SevenNet-l3i5 (machine-learned potential) run on C2SiTi (P3m1), P3m1 order with 12% unlike pairs finished: cell volume per atom = 11.7 A^3/atom
GGA-PBE run on CCoMgNi2 (P4/mmm), +4.5% shear strain between [100] and [001] finished: density of states at the Fermi level = 0.721 states/eV per atom
GGA-PBEsol run on HfO5W (Pmn2_1) finished: mass per unit volume = 7.410 g/cm³, mean distance to the closest neighbouring atom = 1.888 angstrom, cell parameter a = 3.824 angstrom, b lattice parameter = 3.912 angstrom, cell parameter along the c axis = 13.25 angstrom, d_avg (Hf site to first-shell neighbours) = 1.972 angstrom
GGA-PBEsol run on zinc-blende GeSi (F-43m) finished: relative total energy (Pm phase taken as zero) = 3.07 meV/atom
GGA-PBEsol run on CuF8Ir (Imm2), -1.5% uniaxial strain along [100] finished: longest Ir–neighbour distance in the first coordination sphere = 1.925 angstrom, avg. transverse strain ε_T = 0.412 %
SevenNet-0 (machine-learned potential) run on H2NaO2Rb (Pm), -2% uniaxial strain along [001] finished: strain energy E_s = 0.648 meV/atom, uniaxial stress (tension positive) = -0.616 GPa
r²SCAN run on Al2LuO6Sc (I-42m) finished: average electron effective mass = 1.16 m0
PBE0@PBE run on O5SbTa (I4mm), at 12 GPa finished: calculated direct gap E_g,dir = 4.512 eV
GGA-PBE run on Au3PdSn4 (P2/m) finished: cell volume per atom = 23.0 A^3/atom
GGA-PBE run on α-quartz SiO2 (P3121), at 10 GPa finished: calculated bandgap = 6.28 eV [experiment: SiO2 (P3221): optical gap 8.5 eV (the onset of absorption, not the exciton's peak, at 80 K, by optical absorption, on a single crystal)]
r²SCAN run on cubic CoF6Zr (Fm-3m) finished: cell parameter a = 8.050 angstrom, mass per unit volume = 3.364 g/cm³, mean distance to the closest neighbouring atom = 2.012 angstrom, longest Zr–neighbour distance in the first coordination sphere = 2.013 angstrom [experiment: a = 8.021 Å (ordered ReO3 type, cubic, 298 K)]
PET-OMAD-S (machine-learned potential) run on YInGa2O6 (P-3m1), +3% biaxial strain in the (0001) plane finished: cell volume per atom = 12.2 A^3/atom